First-principles data

According to DFT (PBE), titanium dioxide (Fd-3m, #227) has a cell volume per atom of 24.6 Å3/atom. In experiments on TiO2 (P42/mnm), the volume is 10.39 Å³/atom (diffraction).

At the r2SCAN meta-GGA level, GaIn3PSb2As (Pm) shows a formation energy from the elements of -0.28 eV per atom.

At the DFT (PBEsol) level, InScO3 (P63/mmc, #194) (biaxially strained by -0.5% in the (0001) plane) shows a strain energy E_s of 0.816 meV/atom and an average in-plane stress (tensile positive) of -1.892 GPa.

According to PET-OMAD-S (machine-learned potential), ordered In0.8Ga0.2Sb (Imm2, #44) (ε_[001] = +1.2%, uniaxial) has a cell volume per atom of 33.4 Å3/atom.

According to DFT (PBEsol), alumotantite (aluminum tantalate) (biaxially strained by +1.6% in the (010) plane) has a cell volume per atom of 10.2 Å3/atom. As measured, unstrained AlTaO4 (Pbcn) has a volume of 10.06 Å³/atom (diffraction).

According to r²SCAN+D3(BJ), ordered In0.5Ga0.5Se (P3m1, #156) has an electron effective mass m* of 0.13 m_0.

At the DFT (PBEsol) level, Na2GeS3 (Cmc21, #36) (in the unit cell of Ag2GeS3) (remark: doubtful) shows a hole effective mass m_h* harmonically averaged over directions of 1.772 m_0.

According to r2SCAN meta-GGA, ordered MnGa0.5Al0.5 (Pmmm, #47) (FM ordering) has a N(E) within ~0.4 eV of E_F of 0.511 states/eV per atom, an electron spin polarization in an energy window around E_F of -32.79 % and a max. atomic spin moment m_s of 2.820 Bohr magnetons.

At the DFT (PBEsol) level, Cd3HgTe4 (P-43m) (at 8 GPa) shows a cell volume per atom of 30.0 Å3/atom.

At the MACE-MPA-0 (machine-learned potential) level, wurtzite indium phosphide shows a cell volume per atom of 26.7 Å3/atom. As measured, InP (F-43m) has a volume of 25.41 Å³/atom (diffraction).

At the MACE-MPA-0 (machine-learned potential) level, Zr2AlC MAX phase (P63/mmc, #194) (biaxially strained by -3% in the (0001) plane) shows a strain energy E_s of 26.31 meV/atom and an average in-plane stress (tensile positive) of -8.269 GPa.

At the DFT (PBEsol) level, ordered CdS0.25Se0.5Te0.25 (P3m1, #156) (remark: without LO-TO splitting) shows an ω_max(Γ) of 267 cm⁻¹.

According to PBE+D3(BJ), SbNbTe4 (P-6m2, #187) (ε_[1-100] = +2.4%, uniaxial) has a lattice constant a of 3.732 angstrom, a lattice parameter c of 14.09 angstrom, a volumetric mass density of 7.216 g/cm^3, an avg. NN distance r_NN of 2.902 angstrom, a shortest bond length from Nb to its first coordination sphere of 2.795 angstrom and a d_max from Nb to its first coordination shell of 2.817 angstrom.

According to RPBE, ordered Cd0.5Hg0.5S (P3m1, #156) (50% unlike-species pairs, P3m1 ordering) has a calculated electronic band gap of 0.25 eV.

At the DFT (PBEsol) level, HfNb2CN2 (P-3m1) shows a formation energy from the elements of -1.30 eV per atom.

According to DFT (PBEsol), CaMgFeH6 (F-43m) (+0.75% biaxial strain in the (110) plane) has a frequency of the lowest Γ-point optical mode (negative values denote imaginary frequencies) of 173.8 cm⁻¹.